Simulation summary

CdSnGeZnO4 (space group Pm) by GW (G0W0@r2SCAN) -> calculated bandgap 1.52 eV
tetragonal Rb2SO2F4 (space group I4/mmm) by HSE06 -> E_form -1.97 eV atom⁻¹
tetragonal Ag2CdZrTe4 (space group I-42m) by LDA -> calculated bandgap 0.50 eV
tetragonal LaScPt2Zn (space group I-4m2) by r2SCAN -> e-ph resistivity at room temperature (I ∥ ab) 46.81 μΩ-cm, ρ_c (phonon-limited, 300 K) 58.87 μΩ-cm, λ 0.624, mean free path l_e of conduction electrons at room temperature 3.328 nm
rhombohedral Ni3Se5O (space group R3) by rVV10 -> mean density of states in a window of roughly ±0.4 eV centred on E_F 0.555 states/eV per atom, Hill shear modulus 23.26 GPa, polycrystalline Young's modulus (Hill) 61.43 GPa, highest zone-center phonon frequency of the computed cell 363.9 cm⁻¹, ν_H 0.321
tetragonal hafnia (space group P42/nmc), +2% uniaxial strain along [110], other dimensions held by PET-OMat-S (machine-learned potential) -> strain energy E_s 6.318 meV/atom, σ (uniaxial, tension positive) 8.907 GPa
monoclinic Cs2PuBr5Cl (space group Cm) by PBEsol -> bulk modulus 12 GPa
monoclinic CdZnTe2 (space group Cm) by PBEsol -> cell volume per atom 30.9 Å^3/atom
hexagonal TiPdGe (space group P63/mmc) by PBEsol (remark: without LO-TO splitting) -> highest Γ-point phonon frequency 258 cm⁻¹
rhombohedral CuGeAsTe (space group R3m) by PBEsol -> bulk modulus 64 GPa
cubic Cs2NaCdF6 (space group Fm-3m), +3.6% biaxial strain in the (001) plane, other dimensions held by HSE06 -> calculated bandgap 0.00 eV
monoclinic Tl2ZrCl4IBr (space group Cm), +4.5% biaxial strain in the (001) plane by r2SCAN (remark: without LO-TO splitting) -> highest Γ-point phonon frequency 300 cm⁻¹
2H-tungsten diselenide, +3% biaxial strain in the (0001) plane by GFN1-xTB (tight binding) -> strain energy E_s 20.29 meV/atom, avg. in-plane stress (+ = tension) 5.463 GPa
MgHg4STe4 (space group I-4m2), +1.5% biaxial strain in the (001) plane, other dimensions held by r2SCAN -> strain energy E_s 4.109 meV/atom, avg. in-plane stress (+ = tension) 1.279 GPa
Sn3S2Se4 (space group P-3m1), +1.5% biaxial strain in the (0001) plane by r2SCAN+D3(BJ) -> strain energy E_s 4.764 meV/atom, avg. in-plane stress (+ = tension) 1.969 GPa
cubic TiNbVW (space group F-43m), -0.75% biaxial strain in the (001) plane by r2SCAN -> mean density of states in a window of roughly ±0.2 eV centred on E_F 1.592 states/eV per atom, Fermi-surface average of v_F 3.881 10⁵ m/s, strain energy E_s 1.340 meV/atom, avg. in-plane stress (+ = tension) -1.892 GPa
tetragonal Ni8Al3B (space group P422) by MACE-MPA-0 (machine-learned potential) -> Hill shear modulus 26.01 GPa, polycrystalline Young's modulus (Hill) 73.91 GPa, elastic tensor component C11 217.5 GPa, elastic tensor component C12 184.4 GPa, elastic tensor component C13 116.0 GPa, elastic tensor component C33 174.3 GPa
orthorhombic Cu2GeS2Se (space group Imm2), +0.5% biaxial strain in the (001) plane by HISS (remark: doubtful) -> calculated bandgap 1.22 eV
tetragonal mercuric telluride (space group P42/mnm) by PET-MAD-S 1.6+D3(BJ) (machine-learned potential) (remark: without LO-TO splitting) -> highest Γ-point phonon frequency 146 cm⁻¹ [experiment: HgTe (zinc blende, F-43m): highest zone-centre phonon 116 cm⁻¹ (film, 1.5 K, resonant Raman scattering)]
orthorhombic Ta2NbHfN4 (space group Pmm2) by PBEsol -> cell volume per atom 10.9 Å^3/atom
wurtzite BeTe (space group P63mc) by HSE06 -> calculated bandgap 2.90 eV [experiment: BeTe (F-43m): band gap 2.8 eV (indirect)]
rhombohedral In2AsSb (space group R-3m) by PBEsol -> bulk modulus 63 GPa
cubic titania (space group Fd-3m) by r2SCAN-L -> cell volume per atom 24.4 Å^3/atom [experiment: TiO2 (P42/mnm): volume 10.41 Å³/atom (diffraction)]
chalcopyrite-type zinc tin antimonide, +1.5% biaxial strain in the (110) plane by r2SCAN+SOC (remark: doubtful: the gap is so narrow that the bands may be crossed or inverted) -> calculated minimum direct band gap 0.037 eV [experiment: unstrained ZnSnSb2 (I-42d): band gap 0.4 eV]
CuBSSe (space group I212121) by PBEsol -> harmonic mean of the directional hole effective masses 0.606 mₑ, Hill shear modulus 57.99 GPa, polycrystalline Young's modulus (Hill) 148.7 GPa, ν_H 0.282, isotropic aggregate V_P 6.112 km s⁻¹
monoclinic Ba2ZnO2Br2 (space group C2/m) by r2SCAN+D4 (remark: doubtful: it includes the strain energy of another functional's geometry) -> E_form -2.50 eV atom⁻¹
cubic PdCuIn2 (space group Fm-3m) by HSE12s -> cell volume per atom 17.2 Å^3/atom
BeZnGe2As4 (space group I-4) by DD-RSH-CAM -> calculated bandgap 1.26 eV
Ga3AlSeTe2S3 (space group Cm) by PBEsol -> mean density of states in a window of roughly ±0.4 eV centred on E_F 0.081 states/eV per atom, alloy formation enthalpy from the Cm parent compounds Ga3AlSeTe5 and Ga3AlSeS5 39.57 meV/atom
Rh2InSn (space group P4/mmm) by PBEsol -> mean density of states in a window of roughly ±0.2 eV centred on E_F 0.511 states/eV per atom, Hill shear modulus 46.37 GPa, polycrystalline Young's modulus (Hill) 127.5 GPa, elastic tensor component C11 222.5 GPa, elastic tensor component C12 131.8 GPa, elastic tensor component C13 155.3 GPa
tetragonal Ti3Mo2Co (space group P4/mmm) by r2SCAN -> softest optical mode frequency at q = 0 (negative if unstable) 82.78 cm⁻¹
monoclinic Ge3S4Se2 (space group C2/m) by LDA -> mean density of states in a window of roughly ±0.2 eV centred on E_F 0.101 states/eV per atom